SevenNet-l3i5 (machine-learned potential) run on CoAgCu2Al6 [P3m1] (remark: without LO-TO splitting) finished: top zone-centre optical mode = 345 cm⁻¹
HSE06@PBE run on Sr2MgWO6 [I4/m], +1.6% uniaxial strain along [001], other dimensions held finished: computed direct band gap = 4.870 eV [experimental value: unstrained Sr2MgWO6 (I4/m): optical gap = 3.6 eV (at room temperature, from the onset of optical absorption)]